| Crystal | Symmetry | System | Functional | Remark | Result | experiment |
|---|---|---|---|---|---|---|
| In4TeSeS2 | Cm | sheet, 1 layer | PET-OMAD-S+D3(BJ) (machine-learned potential) | - | formation enthalpy -0.34 eV/atom | - |
| SmAgCu4 | #216 | Au_Ag center, substituted fraction x = 1/4 | DFT (PBEsol) | not the ground state | cell parameter a 7.100 angstrom; mean distance between the dopant and its 16 nearest neighbours 2.974 angstrom; change in cell volume per atom -0.174 % | - |
| WRuN | P4/nmm | - | PET-OMat-S (machine-learned potential) | - | volume 11.6 Å³ per atom | - |
| B20 nickel monosilicide | - | - | r2SCAN meta-GGA | - | electronic density of states near the Fermi level (within about 0.4 eV) 0.320 states/eV per atom | - |
| lanthanum copper oxysulfide | #129 | Se_S center, substituted fraction x = 1/8 | r2SCAN meta-GGA | - | cell parameter a 3.989 angstrom; lattice parameter c 8.560 angstrom; mean distance between the dopant and its 4 nearest neighbours 2.537 angstrom; change in cell volume per atom 1.012 % | - |
| ZrTi3Si4 | Pm | Sc substituting for Zr, under -2.4% of biaxial strain in the (100) plane (on the ordered crystal's own axes), 1 in 4 | DFT (PBE) | - | energy of substitution 0.26 eV | - |
| ordered RuGe0.5Si0.5 | #4 | - | DFT (PBEsol) | - | elastic-constant Debye temperature TD 456.9 K | - |
| MgIn | P4/mmm | (110) surface, 11.6 Å film | DFT (PBEsol) | - | electronic density of states near the Fermi level (within about 0.2 eV) 0.491 states/eV per atom | - |
| ordered Cd0.6Zn0.4Se0.8Te0.2 | #8 | (010) face, 4.3 Å thick | SCAN | doubtful: it includes the strain energy of another functional's geometry | surface energy 0.29 J/m2 | - |
| antifluorite Na2Se | Fm-3m | (110) surface, 19.3 Å film | PET-OMAD-S (machine-learned potential) | - | surface energy 0.37 J/m2 | - |
| InGaTe2 | - | neutral In vacancy in a sheet, 36-atom cell | DFT (PBEsol) | doubtful | vacuum work function 4.75 eV | - |
| Sc2Ta2GaAs | #22 | - | DFT (PBE) | - | cell parameter a 5.282 angstrom; unit-cell parameter b 8.913 angstrom; lattice parameter c 9.314 angstrom | - |
| Sc2V | #187 | (11-20) face, 11.7 Å thick | DFT (PBEsol) | - | vacuum work function 3.78 eV | - |
| In3AsP2 | #36 | - | PET-OMAD-S (machine-learned potential) | - | Hill-averaged shear modulus GH 27.96 GPa; VRH Young's modulus 72.68 GPa; maximum zone-centre phonon frequency ω_max of the modelled cell 323.2 cm-1; Voigt-Reuss-Hill Poisson ratio ν_VRH 0.300; HV (empirical estimate) 4.222 GPa; speed of sound (longitudinal, polycrystalline) 4.396 km/s | - |
| RuPdGe2 | #4 | (100) face, 9.8 Å thick | DFT (PBE) | - | IP 4.42 eV | - |
| MgSn | #59 | (100) face, 10.6 Å thick | DFT (PBEsol) | doubtful: it includes the strain energy of another functional's geometry | surface energy 0.63 J/m2 | - |
| ordered Hf0.5Ti0.5S2 | #65 | - | DFT (PBEsol) | - | computed energy gap 0.00 eV | - |
| L12 Ni3Fe | - | - | WC | - | net magnetization 1.17 μB/atom | saturation moment per atom = 1.183 μB (magnetic induction) |
| alpha-lead monoxide | #129 | two-dimensional (2D) nanosheet, 4 layers thick | rev-vdW-DF2 | - | electron affinity 2.80 eV | - |
| SnGe4SeTe4 | Cm | neutral Te vacancy (site 4 of 4), 30-atom cell, from the pure elements | optB88-vdW | doubtful: it includes the strain energy of another functional's geometry | formation energy E_f 2.27 eV | - |
| ordered MoS1.5Se0.5 | #6 | two-dimensional (2D) nanosheet, 1L nanosheet | rev-vdW-DF2 | doubtful | IP 5.76 eV | - |
| Nb2CN | Pmmn | (001) surface, 18.8 Å film | r2SCAN meta-GGA | - | vacuum work function 3.39 eV | - |
| In3PSb2 | #156 | S_Sb center (site 1 of 2), substituted fraction x = 1/8 | r2SCAN+D4+SOC | - | energy of substitution -0.41 eV | - |
| LuYIr6B4 | P6/mmm | - | RPBE | - | volume 13.7 Å³ per atom | - |